First-principles data

B12GeC2 (space group Cm) was studied in PET-MAD-S 1.6 (machine-learned potential), where its atomic volume equals 8.1 Å³ per atom. tetragonal ScOBiS2 (space group No. 129) was studied in PBE+D3(BJ), where its atomic volume equals 19.8 Å³ per atom. double perovskite MgLa2TiO6 (+3% biaxial strain parallel to (001)) was studied in DFT (PBE), where its atomic volume equals 13.0 Å³ per atom. Experimentally, unstrained MgLa2TiO6 (P21/c) has a volume of 12.10 Å³/atom (diffraction). 3R-MoS2 (space group No. 160) (external pressure of 6 GPa) was studied in PET-MAD-S 1.6+D3(BJ) (machine-learned potential), where its atomic volume equals 16.2 Å³ per atom. When MoS2 (R3m) at ambient pressure is measured, the volume is 17.61 Å³/atom (diffraction). orthorhombic BaPbTi2O6 (space group No. 38) was studied in PBEsol+U (remark: doubtful), where its atomic volume equals 12.6 Å³ per atom. trigonal Ir2AgCuAl12 (space group No. 156) (external pressure of 20 GPa) was studied in PET-MAD-S 1.6 (machine-learned potential), where its atomic volume equals 13.9 Å³ per atom. monoclinic MgHgSe2 (space group No. 6) (+1% biaxial strain parallel to (001)) was studied in DFT (PBEsol), where its atomic volume equals 27.8 Å³ per atom. rhombohedral Ag (space group No. 166) ([1-100] axis strained uniaxially by -3%) was studied in DFT-LDA, where its atomic volume equals 16.2 Å³ per atom. Experiment gives unstrained Ag (Fm-3m) a volume of 17.06 Å³/atom (diffraction). Within LAK, YScN2 (space group P4/mmm) is found to have an atomic volume of 13.5 Å³ per atom. trigonal Ge3Sn2C3 (space group No. 156) ([0001] axis strained uniaxially by +3.6%) was studied in rev-vdW-DF2, where its atomic volume equals 17.0 Å³ per atom. rhombohedral La2Ag4PbGa (space group No. 166) was studied in PET-OMat-S (machine-learned potential), where its atomic volume equals 23.6 Å³ per atom. alpha-cristobalite SiO2 (external pressure of 6 GPa) was studied in PET-OMat-S (machine-learned potential), where its atomic volume equals 12.0 Å³ per atom. When SiO2 (P41212) at ambient pressure is measured, the volume is 14.35 Å³/atom (diffraction).